Computed values

Calculations on palmierite-type strontium orthovanadate (uniaxial strain ε = +2.4% along [0001]) with r2SCAN yield an average volume per atom of 14.2 Å3/atom. In experiments on unstrained Sr3V2O8 (R-3m), the volume is 14.10 Å³/atom (diffraction). Calculations on SnGe [Imm2] (+0.5% (001) biaxial strain) with PBE yield a calculated E_g of 0.00 eV. With r2SCAN+SOC, we obtain for Hf3ZrTi2N6 [P-1] a density of electronic states g(E) within roughly 0.4 eV on either side of the Fermi level of 0.361 states/eV per atom. Calculations on CoPtGeSi [Pm] (-1.5% biaxial strain in the (001) plane) with PBE yield a unit-cell parameter a of 5.286 Å, a length of lattice vector b of 3.476 Å, a c of 6.154 Å, a volumetric mass density of 10.42 g/cm³, a mean NN distance of 2.375 Å and a shortest Ge–neighbor distance in the first coordination shell of 2.375 Å. Calculations on HfWMo2N4 [P2/m] (under 8 GPa pressure) with revPBE yield an average volume per atom of 10.4 Å3/atom. With r2SCAN, we obtain for Si2C3 [R3m] (at 9 GPa) a density of electronic states g(E) within roughly 0.2 eV on either side of the Fermi level of 0.049 states/eV per atom. With PBE, we obtain for CoRh [P3m1] (with the lattice vectors of CoFe) a magnetic moment per atom of 0.76 μB/atom. Calculations on SnReS3Se [P3m1] with PBE yield a density of electronic states g(E) within roughly 0.2 eV on either side of the Fermi level of 0.403 states/eV per atom, a spin polarisation in the vicinity of the Fermi level of 65.11 % and a highest spin moment of any atom of 0.913 μ_B. With PBE, we obtain for Mg2PbZnTe4 [R3m] (with the lattice vectors of Mg2HgZnTe4) an orientationally averaged effective hole mass (harmonic average) of 0.823 m₀. Calculations on Sc3InN4 [P2_1/m] (uniaxial strain ε = -0.75% along [100]) with PBE yield a calculated E_g of 0.87 eV. Calculations on Cu2Al2Se3Te [C2] (uniaxial strain ε = +0.8% along [100]) with PBE yield a d_max from Al to its first coordination shell of 2.626 Å and a mean strain normal to the load axis of -0.267 %. With PBE, we obtain for NiAs-type vanadium monophosphide a density of electronic states g(E) within roughly 0.2 eV on either side of the Fermi level of 0.650 states/eV per atom and an average Fermi velocity of 2.335 10⁵ m/s. With PET-MAD-S 1.6 (machine-learned potential), we obtain for K2PdC2 [P-3m1] (uniaxial strain ε = -1.2% along [0001]) an average volume per atom of 23.5 Å3/atom. With r2SCAN, we obtain for HfZr3O8 [Amm2] a CBM effective mass of 0.87 m₀. With PBE, we obtain for zinc tin trioxide [C2/m] ([100]–[010] shear strain: +2.25%) a strain energy E_s of 1.278 meV atom⁻¹ and a shear stress of 1.415 GPa. Calculations on SiGeC14 [Imm2] (+1.5% (100) biaxial strain) with GFN1-xTB (tight binding) yield a calculated E_g of 2.40 eV. Calculations on disodium acetylide [I4_1/acd] with LDA yield a Voigt–Reuss–Hill shear modulus of 17.73 GPa, a polycrystalline Young's modulus (Hill) of 45.93 GPa, a stiffness matrix element C11 of 57.88 GPa, a stiffness matrix element C12 of 32.33 GPa and a stiffness matrix element C13 of 22.68 GPa. Calculations on KLaTa2O6 [P4/mmm] with SevenNet-l3i5 (machine-learned potential) yield a lowest zone-centre optic mode frequency (negative when imaginary) of 24.39 cm^-1. Calculations on W2Mo2Se7Te [Cm] (-0.75% (100) biaxial strain) with HSE06@PBE yield a calculated direct gap E_g,dir of 1.548 eV. Calculations on MnNiP [P-62m] (-1.5% (0001) biaxial strain) with LDA yield an average volume per atom of 10.5 Å3/atom. Calculations on HfTi3Si8 [C222] (+2% biaxial strain in the (001) plane, other dimensions held) with SevenNet-l3i5 (machine-learned potential) yield a strain energy E_s of 12.85 meV atom⁻¹ and a ⟨σ_∥⟩ (tension positive) of 6.654 GPa. With PBE, we obtain for barium ditelluride [I4/mcm] (+1% (001) biaxial strain) an average volume per atom of 40.4 Å3/atom. With PBE+D3(BJ), we obtain for BiSb3Se6 [R3m] an average volume per atom of 26.7 Å3/atom. Calculations on LiNbO3-type manganese metatitanate (+1.5% (0001) biaxial strain) with r2SCAN yield a highest spin moment of any atom of 4.458 μ_B, a strain energy E_s of 4.849 meV atom⁻¹ and a ⟨σ_∥⟩ (tension positive) of 5.108 GPa. In the lab, unstrained MnTiO3 (R3c) shows an ordered moment of 3.9 μB (for Mn, at 2 K, by neutron diffraction). Calculations on CdCuW2O8 [P2] with PBE yield a volumetric mass density of 7.529 g/cm³, a mean NN distance of 1.900 Å, a unit-cell parameter a of 4.894 Å, a length of lattice vector b of 6.036 Å, a c of 5.019 Å and a lattice parameter β (conventional cell) of 92.44 deg. With PBE, we obtain for marcasite-type osmium diphosphide a d_max from Os to its first coordination shell of 2.397 Å. Calculations on MnCoF2Cl2 [Cmmm] with MACE-MPA-0 (machine-learned potential) yield a lowest zone-centre optic mode frequency (negative when imaginary) of 81.92 cm^-1. Calculations on a freestanding sheet of MgSnS2 (uniaxially strained by +1% along a shortest lattice vector) with r2SCAN (remark: doubtful) yield a VBM depth below vacuum of 6.32 eV. Calculations on CsCl-type TiOs with PW91 yield an average volume per atom of 14.8 Å3/atom. Experiment gives TiOs (Pm-3m) a volume of 14.47 Å³/atom (diffraction). Calculations on ZnTe [P3m1] with r2SCAN yield an average volume per atom of 28.6 Å3/atom. Experimentally, ZnTe (F-43m) has a volume of 28.08 Å³/atom (diffraction). Calculations on rutile vanadium(IV) oxide with PBEsol yield an average volume per atom of 9.6 Å3/atom. Experimentally, it has a volume of 9.77 Å³/atom (diffraction). Calculations on LaMn2Li3 [P6/mmm] (uniaxial strain ε = +2.4% along [1-100]) with r2SCAN yield a calculated E_g of 0.00 eV.